DFT results

Crystal & Space group & Case & Method & Remark & Calculated smallest direct gap [eV] & expt. \\
\hline
InGaN$_2$ & P3m1 & - & PBEsol+D3 & - & 0.331 & In0.5Ga0.5N (alloy, wurtzite, P63mc): band gap = 1.75 eV (film, 295 K, optical absorption) \\
W2S3Se & - & sheet & r2SCAN meta-GGA & - & 1.848 & - \\
MgCdZn$_2$S$_4$ & P3m1 & uniaxial strain ∥ [11$\bar{2}$0]: -1.5% & PBE0@PBE & - & 3.274 & - \\
Sn$_3$GeSi$_8$ & Cm & uniaxial strain ∥ [010]: +2% & HSEsol & - & 0.267 & - \\
moissanite-6H (SiC) & - & initial space group P63mc & PBE+D3(BJ) & - & 3.125 & SiC (cubic, F-43m): smallest direct gap = 6.0 eV (300 K) \\
Ge$_5$Si$_3$ & P3m1 & uniaxial strain ∥ [1$\bar{1}$00]: +0.8% & PBE0 & doubtful: the step to a band edge, which was taken from another method's bands, may not hold here & 1.619 & - \\
alpha-quartz SiO2 & P3221 & +3.6% biaxial strain in the (0001) plane & GW (G0W0 from PBEsol) & - & 9.050 & unstrained SiO2 (P42/mnm): optical gap = 8.75 eV (single crystal, 290 K, optical absorption threshold) \\
LiNbO3-type ZnGeO$_3$ & - & biaxially strained by -2% in the (10$\bar{1}$0) plane & HSE06@PBE & - & 3.332 & - \\